First-principles data

- hexagonal chromium disilicide, +2.4% [0001] uniaxial strain, lateral dimensions fixed: hybrid DFT (HSE06) theoretical band gap 1.43 eV [measured: unstrained CrSi2 (P6222): band gap = 0.35 eV]
- Zn3SSe2 (Cmc21): DFT (r2SCAN) volume 21.6 Å³/atom
- HfPtSe2Te2 (#10), P = 2 GPa: PBE+D3(BJ) density of states within about 0.2 eV of the Fermi level 0.328 states/eV per atom
- MoAg (#65): DFT (PBE) (remark: doubtful: it includes the strain energy of another functional's geometry) formation energy 0.54 eV/atom
- ordered GaP0.2As0.8 (#160), ε_biax = +1% in the (0001) plane: TPSS hole mass (harmonic mean over directions) 0.124 m_e
- ordered AlSb0.25As0.75 (#156), at the lattice parameters of Ga4SbAs3: DFT (PBEsol) mean distance to the nearest neighbour 2.488 Å, mean distance from the Al site to its 4 nearest neighbours 2.514 Å
- rhombohedral LaAlO3 (R-3c): DFT (PBE) volume 11.2 Å³/atom [measured: volume = 10.85 Å³/atom (diffraction)]
- cubic barium titanium oxide (#221): WC (remark: doubtful) hole mass (harmonic mean over directions) 1.102 m_e
- Zr2Ti3N5 (R-3m), at 4.5 GPa: revPBE density of states within about 0.2 eV of the Fermi level 0.386 states/eV per atom
- Fe2CoPd (#123), applied [100]–[001] shear of +1.5%: SevenNet-0 (machine-learned potential) (remark: doubtful: it relaxed to a cell whose proportions differ from the given one's by over 8%) energy relative to the unstrained cell 0.760 meV/atom, shear stress 1.304 GPa
- ordered Hf0.5Ti0.5Ge (#51), ε_biax = -1.5% in the (001) plane: MACE-MPA-0 (machine-learned potential) (remark: doubtful) energy relative to the unstrained cell 7.662 meV/atom, mean in-plane stress, positive in tension -4.852 GPa
- alpha-Ta2C (P-3m1), +1% biaxial strain in the (0001) plane: DFT (PBEsol) density of states within about 0.2 eV of the Fermi level 0.241 states/eV per atom, mean Fermi velocity 4.365 10⁵ m/s, energy relative to the unstrained cell 4.523 meV/atom, mean in-plane stress, positive in tension 5.611 GPa